Calculated properties

monoclinic KCrF3 ((001) biaxial strain, ε_∥ = -2.4%, ε_⊥ = 0) was studied in DFT (PBE), where its maximum local spin moment equals 3.710 Bohr magnetons, its energy difference ΔE with respect to the unstrained lattice equals 8.677 meV/atom and its ⟨σ_∥⟩ (tension positive) equals -3.509 GPa. Experiment gives KCrF3 (C2/m) an ordered moment of 3.34 μB (for Cr, at 10 K, by neutron diffraction, on a polycrystal).
CeCrAsS (space group P4/nmm, #129) was studied in HSE03, where its maximum local spin moment equals 3.440 Bohr magnetons.
MnTaNbO6 (space group P4_2nm, #102) was studied in DFT (PBEsol), where its maximum local spin moment equals 4.284 Bohr magnetons.
Within DFT (PBE), LaCo2GeSi (space group P4/nmm, #129) is found to have a maximum local spin moment of 0.380 Bohr magnetons.
EuPt2As2 (space group P4/nmm, #129) was studied in PBE+U, where its maximum local spin moment equals 6.710 Bohr magnetons.
K4Pd3CoF12 (space group P-1, #2) was studied in r2SCAN meta-GGA, where its maximum local spin moment equals 2.660 Bohr magnetons.
Within r2SCAN meta-GGA, α-CoSO4 (at a pressure of 3 GPa) is found to have a maximum local spin moment of 2.569 Bohr magnetons. Measurements on CoSO4 (α, Cmcm) at ambient pressure find an ordered moment of 3.3 μB (for Co, 4.2 K).
Within PBE+U, a nanosheet of CdMnCl4 is found to have a maximum local spin moment of 4.642 Bohr magnetons.